DFT results

ferroelectric LiO$_{3}$Ta (R3c), ε$_{biax}$ = -1.2% in the (0001) plane by SevenNet-l3i5+D3(BJ) (machine-learned potential) => average volume per atom 10.5 A^3/atom [measured: unstrained LiO3Ta (R3c): volume = 10.56 Å³/atom (diffraction)]
Fe$_{2}$SeTe (P4/nmm), +3% [110] uniaxial strain by PBE+D3(BJ) => average volume per atom 19.1 A^3/atom
HfO$_{6}$Sr$_{2}$Ti (P4/mcc) by GGA-PBEsol => average volume per atom 12.7 A^3/atom
Al6P5As (P3m1), -1% biaxial strain in the (0001) plane by CHGNet 0.3.0 (machine-learned potential) => average volume per atom 21.1 A^3/atom